Ni(CN)$_{2}$ (Fmm2) | HSE06 hybrid DFT | theoretical lowest direct bandgap 4.46 eV; vs measured: Ni(CN)2 (I41/amd): band gap = 2.0 eV (powder, diffuse reflectance edge)
Li$_{9}$Cu$_{5}$Si$_{5}$ (R3m) | r2SCAN meta-GGA | reflectivity at 532 nm 30 % | visible light transmittance of a film 10 nm thick 54 % | reflectivity difference ΔR between polarisations at λ = 532 nm 4 points
Be$_{3}$Pt$_{2}$Se$_{5}$ (I-4m2), temperature: 300 | r2SCAN meta-GGA | phonon thermal conductivity κ$_{ph}$ in the direction where it is highest, from the Boltzmann equation with r2SCAN at 300 K 37.50 W/(m·K) | r2SCAN phonon thermal conductivity κ$_{ph}$ in the direction of poorest heat conduction at 300 K 10.65 W/(m·K) | r2SCAN anisotropy ratio (max/min) of the lattice thermal conductivity κ$_{L}$ at 300 K 3.5 | r2SCAN-BTE orientationally averaged lattice thermal conductivity at 300 K in the isotopically pure limit 32.78 W/(m·K) | mean fractional phonon linewidth ⟨Γ/ω⟩ at T = 300 K from r²SCAN 0.3 % | fractional contribution of intermode tunnelling to κ$_{ph}$ at T = 300 K from the phonon Boltzmann equation in r2SCAN 0.0 %
Cs$_{2}$HfO$_{3}$ (Cmcm) | r2SCAN+rVV10 (remark: without LO-TO splitting) | top zone-centre optical mode 861 1/cm